DFT results

* hcp Sc (space group P63/mmc), -4.5% uniaxial strain along [0001]: r2SCAN meta-GGA (ρλ)_ab 14.12 10⁻¹⁶ Ω m², c-axis resistivity scaling figure of merit (ρ<sub>0λ</sub>) 5.146 10⁻¹⁶ Ω m², elastic strain energy 14.82 meV/atom, tension-positive uniaxial stress -4.274 GPa
* D022-Ga<sub>3</sub>Ti: DFT (PBEsol) (ρλ)_ab 13.82 10⁻¹⁶ Ω m², c-axis resistivity scaling figure of merit (ρ<sub>0λ</sub>) 15.16 10⁻¹⁶ Ω m²
* W<sub>2</sub>RhTa (space group P4/mmm): DFT (PBEsol) (ρλ)_ab 6.296 10⁻¹⁶ Ω m², c-axis resistivity scaling figure of merit (ρ<sub>0λ</sub>) 6.873 10⁻¹⁶ Ω m²
* Nb2Si2CN (space group P4mm): DFT (PBEsol) (ρλ)_ab 9.618 10⁻¹⁶ Ω m², c-axis resistivity scaling figure of merit (ρ<sub>0λ</sub>) 11.26 10⁻¹⁶ Ω m², polycrystalline Poisson's ratio ν (Hill average) 0.263, polycrystalline P-wave velocity 8.032 km s⁻¹, transverse acoustic velocity v<sub>T</sub> in polycrystalline form 4.554 km s⁻¹, Θ<sub>D</sub> (elastic) 669.6 K
* AlB2-type niobium diboride: DFT (PBEsol) (ρλ)_ab 6.160 10⁻¹⁶ Ω m², c-axis resistivity scaling figure of merit (ρ<sub>0λ</sub>) 5.827 10⁻¹⁶ Ω m²
* tungsten, -2% biaxial strain in the (111) plane: DFT (PBE) (ρλ)_ab 7.627 10⁻¹⁶ Ω m², c-axis resistivity scaling figure of merit (ρ<sub>0λ</sub>) 7.541 10⁻¹⁶ Ω m²
* Ir<sub>2</sub>CoTi (space group P4mm): DFT (PBEsol) (ρλ)_ab 8.265 10⁻¹⁶ Ω m², c-axis resistivity scaling figure of merit (ρ<sub>0λ</sub>) 14.29 10⁻¹⁶ Ω m²
* TiTa<sub>2</sub>CN<sub>2</sub> (space group P-6m2): DFT (PBEsol) (ρλ)_ab 7.481 10⁻¹⁶ Ω m², c-axis resistivity scaling figure of merit (ρ<sub>0λ</sub>) 13.80 10⁻¹⁶ Ω m², polycrystalline Poisson's ratio ν (Hill average) 0.254, polycrystalline P-wave velocity 6.843 km s⁻¹, transverse acoustic velocity v<sub>T</sub> in polycrystalline form 3.931 km s⁻¹, Θ<sub>D</sub> (elastic) 593.5 K
* strontium disilicide (space group R-3m): DFT (PBEsol) (ρλ)_ab 43.55 10⁻¹⁶ Ω m², c-axis resistivity scaling figure of merit (ρ<sub>0λ</sub>) 39.33 10⁻¹⁶ Ω m², polycrystalline Poisson's ratio ν (Hill average) 0.212, polycrystalline P-wave velocity 5.987 km s⁻¹, transverse acoustic velocity v<sub>T</sub> in polycrystalline form 3.620 km s⁻¹, Θ<sub>D</sub> (elastic) 411.6 K; vs experiment: SrSi2 (P4332): Debye temperature 380 K (polycrystal, from elastic constants, quoted from Hashimoto et al.)
* AlB2-type vanadium diboride (space group P6/mmm): r2SCAN meta-GGA (ρλ)_ab 7.874 10⁻¹⁶ Ω m², c-axis resistivity scaling figure of merit (ρ<sub>0λ</sub>) 6.157 10⁻¹⁶ Ω m²
* fcc Ir (space group Fm-3m), +3.6% uniaxial strain along [001], other dimensions held: DFT (PBEsol) (ρλ)_ab 3.874 10⁻¹⁶ Ω m², c-axis resistivity scaling figure of merit (ρ<sub>0λ</sub>) 3.587 10⁻¹⁶ Ω m², elastic strain energy 34.66 meV/atom, tension-positive uniaxial stress 20.84 GPa
* gamma-CuTi, +3% biaxial strain in the (001) plane: DFT (PBEsol) (ρλ)_ab 10.17 10⁻¹⁶ Ω m², c-axis resistivity scaling figure of merit (ρ<sub>0λ</sub>) 17.42 10⁻¹⁶ Ω m², elastic strain energy 13.93 meV/atom, average in-plane stress (tensile positive) 5.542 GPa
* WGe (space group P-6m2): DFT (PBE) (ρλ)_ab 29.04 10⁻¹⁶ Ω m², c-axis resistivity scaling figure of merit (ρ<sub>0λ</sub>) 14.63 10⁻¹⁶ Ω m²
* hexagonal tungsten carbide, +1% biaxial strain in the (0001) plane: DFT (PBEsol) (ρλ)_ab 22.07 10⁻¹⁶ Ω m², c-axis resistivity scaling figure of merit (ρ<sub>0λ</sub>) 30.20 10⁻¹⁶ Ω m², elastic strain energy 5.821 meV/atom, average in-plane stress (tensile positive) 8.814 GPa
* copper, +1.6% biaxial strain in the (001) plane, other dimensions held: r2SCAN meta-GGA (ρλ)_ab 6.693 10⁻¹⁶ Ω m², c-axis resistivity scaling figure of merit (ρ<sub>0λ</sub>) 6.746 10⁻¹⁶ Ω m², elastic strain energy 5.920 meV/atom, average in-plane stress (tensile positive) 4.981 GPa
* β′-ZnAu, -0.8% biaxial strain in the (001) plane: DFT (PBEsol) (ρλ)_ab 8.200 10⁻¹⁶ Ω m², c-axis resistivity scaling figure of merit (ρ<sub>0λ</sub>) 8.206 10⁻¹⁶ Ω m², average in-plane stress (tensile positive) -0.195 GPa